Simulation summary

compound & symmetry & system & theory & remark & result & measured \\
\hline
rhombohedral Sc₇NiI₁₂ & R3̄ & Vac_I× (site 1 of 2), 40-atom cell & HSE06 & doubtful & computed widest DOS gap near the Fermi level E_F 0.723 eV; computed energy separation between the highest filled and lowest empty states 0.723 eV & - \\
monoclinic MgCd₂ZnO₄ & C2/m & In_Cd, 1 in 8 & PBEsol & - & computed widest DOS gap near the Fermi level E_F 0.434 eV; computed energy separation between the highest filled and lowest empty states 0.000 eV & - \\
LiNbO3-type ZnSnO3 & R3c & Cd substituting for Zn, 1 in 8 & HSE06 & - & computed widest DOS gap near the Fermi level E_F 2.957 eV; computed energy separation between the highest filled and lowest empty states 2.957 eV & undoped ZnSnO3 (R3c): band gap = 3.4 eV \\
trirutile zinc tantalate & - & C_O (site 1 of 2), 8.33% C & DD-r2SCANH & - & computed widest DOS gap near the Fermi level E_F 2.501 eV; computed energy separation between the highest filled and lowest empty states 2.501 eV; total spin moment m_s of the cell 2 Bohr magnetons; highest spin moment of any atom 1.076 Bohr magnetons & undoped ZnTa2O6 (Pbcn): band gap = 4.36 eV \\
delafossite ScCuO₂ & R3̄m & - & HSE06 & - & computed widest DOS gap near the Fermi level E_F 3.598 eV; computed energy separation between the highest filled and lowest empty states 3.598 eV & optical gap = 3.88 eV (3-layer polytype, powder, UV-vis absorption spectra) \\
rhombohedral BiAlO3 & R3c & P substituting for Al, 12.5% P & HSE06 & - & computed widest DOS gap near the Fermi level E_F 2.796 eV; computed energy separation between the highest filled and lowest empty states 2.796 eV & - \\
monoclinic SrRuP₂O₈ & C2/m & Ge_P, 1 in 6 & HSE06 & doubtful & computed widest DOS gap near the Fermi level E_F 0.774 eV & - \\
monoclinic InGaSSe & C2/m & Al_Ga, 1 in 6 & HSE06+D3(BJ) & - & computed widest DOS gap near the Fermi level E_F 1.884 eV; computed energy separation between the highest filled and lowest empty states 1.884 eV & - \\
monoclinic ordered Cd₀.₁₂₅Zn₀.₈₇₅S & Pm & - & DD-PBE0 & - & computed widest DOS gap near the Fermi level E_F 3.301 eV; computed energy separation between the highest filled and lowest empty states 3.301 eV & - \\
orthorhombic YAgZrS₄ & Imma & - & HSE06 & - & computed widest DOS gap near the Fermi level E_F 1.488 eV; computed energy separation between the highest filled and lowest empty states 1.488 eV & - \\
triclinic Mg₃Zn₃S₂Te₄ & P1 & Cu_Mg (next to 2 S and 2 Te), 1 in 9 & r2SCAN & - & computed widest DOS gap near the Fermi level E_F 1.552 eV; computed energy separation between the highest filled and lowest empty states 0.173 eV & - \\
wurtz-stannite MgCu₂SiS₄ & - & Fe_Mg, 1 in 4 & HSE06 & - & computed widest DOS gap near the Fermi level E_F 2.501 eV; computed energy separation between the highest filled and lowest empty states 2.501 eV; total spin moment m_s of the cell 4 Bohr magnetons; highest spin moment of any atom 3.543 Bohr magnetons & undoped MgCu2SiS4 (orthorhombic, Pmn21): band gap = 3.2 eV \\
tetragonal Cu₂ZnO₄ & I4₁/amd & Ga_Zn, 1 in 4 & HSE06 & not the ground state & computed widest DOS gap near the Fermi level E_F 1.210 eV; computed energy separation between the highest filled and lowest empty states 0.000 eV; total spin moment m_s of the cell 15 Bohr magnetons; highest spin moment of any atom 0.982 Bohr magnetons & - \\
trigonal YCuSe₂ & P3m1 & - & HSE06 & - & computed widest DOS gap near the Fermi level E_F 2.093 eV; computed energy separation between the highest filled and lowest empty states 2.093 eV & - \\
orthorhombic HfGeSi₂O₈ & Cmm2 & - & DD-r2SCANH & - & computed widest DOS gap near the Fermi level E_F 6.032 eV; computed energy separation between the highest filled and lowest empty states 6.032 eV & - \\
orthorhombic RbKAu₂S₂ & Amm2 & - & HSE06 & - & computed widest DOS gap near the Fermi level E_F 2.965 eV; computed energy separation between the highest filled and lowest empty states 2.965 eV & - \\